[revTPSS] TiNbC2 [P4/mmm]: volume per atom = 10.7 Å3/atom
[PBE] InAl2N3 [P63mc, no. 186]: volume per atom = 12.4 Å3/atom
[EAM (force field)] PtAgCu2 [P2/m, no. 10], +2% equibiaxial strain in (001): volume per atom = 14.0 Å3/atom
[PBEsol] TiTaSi2 [P-6m2, no. 187], -2.4% equibiaxial strain in (010): volume per atom = 15.1 Å3/atom
[RPBE] fcc Ca [Fm-3m, no. 225]: volume per atom = 44.4 Å3/atom; vs experimental value: volume = 43.63 Å³/atom (299 K, diffraction)
[CHGNet 0.3.0 (machine-learned potential)] Ga2S3 [R-3c, no. 167], +3.6% equibiaxial strain in (0001): volume per atom = 20.1 Å3/atom; vs experimental value: unstrained Ga2S3 (Cc): volume = 21.34 Å³/atom (294 K, diffraction)
[MACE-MPA-0 (machine-learned potential)] GaAlP2 [R3m], +2% biaxial strain in the (11-20) plane: volume per atom = 21.4 Å3/atom
[SevenNet-0 (machine-learned potential)] Ti2Pd2GeSi [Pmn21, no. 31]: volume per atom = 15.4 Å3/atom
[CHGNet 0.3.0+D3(BJ) (machine-learned potential)] perovskite KNiF3: volume per atom = 13.1 Å3/atom
[PBE] Ni2PtPd [Pmmm, no. 47]: volume per atom = 13.3 Å3/atom
[CHGNet 0.3.0 (machine-learned potential)] Ca2MnMoSb4 [P-4m2, no. 115], at p = 6 GPa: volume per atom = 22.4 Å3/atom
[MACE-MPA-0 (machine-learned potential)] Y2HfTiO7 [Cm, no. 8], at p = 10 GPa: volume per atom = 12.0 Å3/atom
[PET-OMAD-S+D3(BJ) (machine-learned potential)] HfCl4 [P2/c, no. 13]: volume per atom = 25.4 Å3/atom; vs experimental value: volume = 27.35 Å³/atom (diffraction)
[PBE] Au5Cu3Sn8 [C2/m], -1.5% biaxial strain in the (001) plane: volume per atom = 21.8 Å3/atom
[LDA] GaBNSb [R3m, no. 160]: volume per atom = 14.8 Å3/atom
[EAM (force field)] Ta3Co8Al [C2/m], at 4.5 GPa: volume per atom = 12.4 Å3/atom